Crystal	Symmetry	System	Functional	Atomic volume [Å^3/atom]	lab value
ZrHfN2	P4/mmm, tetragonal	-	PET-OMat-S (machine-learned potential)	12	-
La8N4S3Se3	Pm, monoclinic	(001) biaxial strain, ε = -2.25%	DFT-PBEsol	24	-
K2ClBr	R-3m, rhombohedral	(0001) biaxial strain, ε = -2%	DFT-PBEsol	32	-
GaS	R-3m, rhombohedral	uniaxial strain ε = -1% along [1-100]	PET-MAD-S 1.6+D3(BJ) (machine-learned potential)	21	unstrained GaS (P63/mmc): volume = 21.57 Å³/atom (diffraction)
InGa2P2As	Imm2, orthorhombic	uniaxial strain ε = -1.6% along [100]	DFT-PBEsol	22	-
MoPBr	P-6m2, hexagonal	-	PBE+D3(BJ)	18	-
Ga2InB3N6	R3	at 3 GPa	rev-vdW-DF2	11	-
YPb2BiO6	Fm-3m	-	DFT-PBE	16	-
Ge5Sn7	P3m1, trigonal	-	DFT-PBE	31	-
MoP	P-6m2, hexagonal	-	PET-OMAD-S (machine-learned potential)	14	volume = 14.35 Å³/atom (diffraction)
Al2PSb	R3m, rhombohedral	-	PET-MAD-S 1.6 (machine-learned potential)	25	-
HfSiC2	R3m, rhombohedral	-	DFT-PBE	13	-